Computed values

cubic Ag1 Ti3 in Pm-3n, biaxially strained by -1% in the (001) plane by EAM (force field) => frequency of the lowest Γ-point optical mode (negative values denote imaginary frequencies) 66.78 cm-1
tetragonal Ag1 I2 Tl1 in I4/mcm, under 4 GPa by r2SCAN => frequency of the lowest Γ-point optical mode (negative values denote imaginary frequencies) 27.77 cm-1, average κL at 300 K 0.506 W/m-K, in-plane (⊥ c) lattice thermal conductivity at 300 K 0.492 W/m-K, c-axis phonon thermal conductivity κph at T = 300 K 0.534 W/m-K, mean κ_lat of the monoisotopic crystal at T = 300 K 0.506 W/m-K; vs measured: Ag1 I2 Tl1 (I4/mcm) at ambient pressure: thermal conductivity 0.25 W/(m K) (polycrystal, 300 K), thermal conductivity 0.248 W/(m K) (polycrystal, 300 K)
tetragonal ordered In0.4Ga0.6N in I-4m2 by PBEsol => frequency of the lowest Γ-point optical mode (negative values denote imaginary frequencies) 85.18 cm-1
tetragonal Hf3 Pt1 Ru2 in P4/mmm by HSE06 => frequency of the lowest Γ-point optical mode (negative values denote imaginary frequencies) 58.84 cm-1